First-principles data

1. barium ferroniobate (Ba2FeNbO6) (space group P4/mmm, #123): DFT-PBEsol (remark: not the ground state) V/N 13.2 Å^3/atom
2. CsLiTa2O6 (space group Amm2, #38), on the lattice of RbLiTa2O6: HSE06@PBE computed smallest valence-to-conduction band gap at the same k-point 4.656 eV
3. monoclinic hafnium(IV) oxide, +2.4% biaxial strain in the (001) plane, other dimensions held: DFT-PBEsol (remark: doubtful) harmonic mean of the directional hole effective masses 2.318 m_e
4. Sr2HfSnO6 (space group P4/mmm, #123), at 7.5 GPa: DFT-PBEsol (remark: doubtful) harmonic mean of the directional hole effective masses 1.218 m_e
5. CaSm (space group R-3m, #166): DFT-PBE V/N 40.6 Å^3/atom
6. Ba2SrPbO (space group P4/mmm, #123), +2.4% biaxial strain in the (001) plane: DFT-PBE lowest zone-centre optic mode frequency (negative when imaginary) 34.12 1/cm
7. L11 PtCu (space group R-3m), +1% biaxial strain in the (0001) plane: DFT-PBE (remark: doubtful) D(E) averaged from about 0.2 eV below to about 0.2 eV above EF 0.460 states/eV per atom
8. ScGaB2N4 (space group P-42m, #111), +0.8% uniaxial strain along [110]: DFT-PBE harmonic mean of the directional hole effective masses 1.247 m_e
9. germanium carbide (GeC) (space group P3m1, #156), -1.5% biaxial strain in the (0001) plane: GFN1-xTB (tight binding) V/N 12.1 Å^3/atom
10. CdI2-type stannic selenide, +3% uniaxial strain along [1-100]: revPBE+D3(BJ) (remark: without LO-TO splitting) maximum zone-center phonon frequency (no LO-TO splitting) 234 1/cm
11. SnSi2 (space group I-4m2), -0.8% biaxial strain in the (110) plane: GFN1-xTB (tight binding) lowest zone-centre optic mode frequency (negative when imaginary) 32.13 1/cm
12. AgLiS (space group Cmcm, #63), -1% biaxial strain in the (010) plane: PBE+D3(BJ) V/N 17.4 Å^3/atom
13. CsCl-type ZrRu, at 5 GPa: revPBE V/N 17.3 Å^3/atom; vs measured: ZrRu (Pm-3m) at ambient pressure: volume = 17.21 Å³/atom (diffraction)
14. L12 NbZn3: LDA+SOC computed band gap 0.00 eV
15. CdI2-type hafnium(IV) selenide: DFT (LDA) V/N 23.3 Å^3/atom
16. CdCoO2 (space group Pmmm): SevenNet-l3i5 (machine-learned potential) V/N 12.0 Å^3/atom
17. KLaHfTiO6 (space group F-43m, #216): SevenNet-l3i5 (machine-learned potential) formation energy per atom -3.10 eV per atom
18. magnesium metasilicate (MgSiO3) (space group R3c, #161), +2.4% biaxial strain in the (0001) plane, other dimensions held: RPBE computed band gap 4.35 eV; vs measured: unstrained MgSiO3 (enstatite, Pbca): band gap = 8.8 eV (300 K, normal-incidence specular reflectance)
19. NiCuZn2 (space group Pmmm), -1.2% biaxial strain in the (010) plane: DFT-PBE longest center-to-vertex distance in the Cu coordination polyhedron 2.684 Å, lattice strain perpendicular to the (010) planes 2.177 %
20. GaAlO3 (space group R-3), +0.8% biaxial strain in the (0001) plane: DFT-PBE computed smallest valence-to-conduction band gap at the same k-point 3.729 eV; vs measured: GaAlO3 (alloy, R-3c): band gap = 6.45 eV (film, XPS energy-loss onset)
21. Rb2Na2PCl (space group R-3m, #166): DFT-PBEsol computed band gap 0.00 eV
22. Hf2WMo3N6 (space group P3m1, #156), +0.8% uniaxial strain along [0001]: DFT-r2SCAN V/N 10.6 Å^3/atom
23. NbMoN2 (space group P-3m1, #164): PET-OMAD-S (machine-learned potential) isotropic shear modulus μ (Hill approximation) 201.8 GPa, modulus of elasticity (Hill average) 502.9 GPa, highest Γ-point phonon frequency of the simulation cell 595.2 1/cm, Poisson's ratio (Hill) 0.246, isotropic aggregate VP 8.237 km/s, transverse acoustic velocity vT in polycrystalline form 4.782 km/s
24. In3AlO6 (space group R3), -0.75% uniaxial strain along [1-100]: SevenNet-0 (machine-learned potential) V/N 12.0 Å^3/atom
25. PdNiAgIn2 (space group P3m1, #156), -1.5% biaxial strain in the (0001) plane: DFT-PBEsol lattice strain perpendicular to the (0001) planes 1.248 %
26. zinc-blende cadmium(II) telluride (space group F-43m, #216): DFT-PBE (remark: doubtful: the differences between the cells may be largely numerical noise or rounding; without LO-TO splitting) maximum zone-center phonon frequency (no LO-TO splitting) 146 1/cm; vs measured: highest zone-centre phonon = 141 cm⁻¹ (Raman scattering)
27. strontium monoxide (SrO) (space group Fm-3m, #225), on the lattice of BaO: revPBE+D3(BJ) harmonic mean of the directional hole effective masses 0.929 m_e, isotropic shear modulus μ (Hill approximation) 25.76 GPa, modulus of elasticity (Hill average) 58.23 GPa, elastic tensor component C11 38.76 GPa, elastic tensor component C12 19.99 GPa; vs measured: unstrained SrO (cubic, Fm-3m): Young's modulus = 143 GPa (polycrystal, 293 K); unstrained SrO (rock salt, Fm-3m): shear modulus = 59.1 GPa (single crystal, 298 K, Hill average from single-crystal constants, ultrasonic pulse)
28. GeReS2Se2 (space group P3m1, #156): DFT (LDA) D(E) averaged from about 0.2 eV below to about 0.2 eV above EF 0.695 states/eV per atom, spin polarisation of the electronic states near the Fermi level 48.29 %, maximum local spin moment 0.569 Bohr magnetons
29. WMoSe3Te, two-dimensional crystal, -1.5% uniaxial strain along a shortest lattice vector: PET-OMat-S (machine-learned potential) ΔE vs. the undeformed cell 2.203 meV atom⁻¹, σ2D (uniaxial, tensile positive) -1.460 N/m
30. CaZn2PBi (space group Pmmm, #47): DFT-PBEsol formation energy per atom -0.37 eV per atom
31. CsTlP2S6 (space group Imm2, #44), -1.2% biaxial strain in the (100) plane: PBE0@PBE computed smallest valence-to-conduction band gap at the same k-point 3.503 eV
32. Co7Ir3 (space group P3m1, #156): DFT-PBE V/N 12.3 Å^3/atom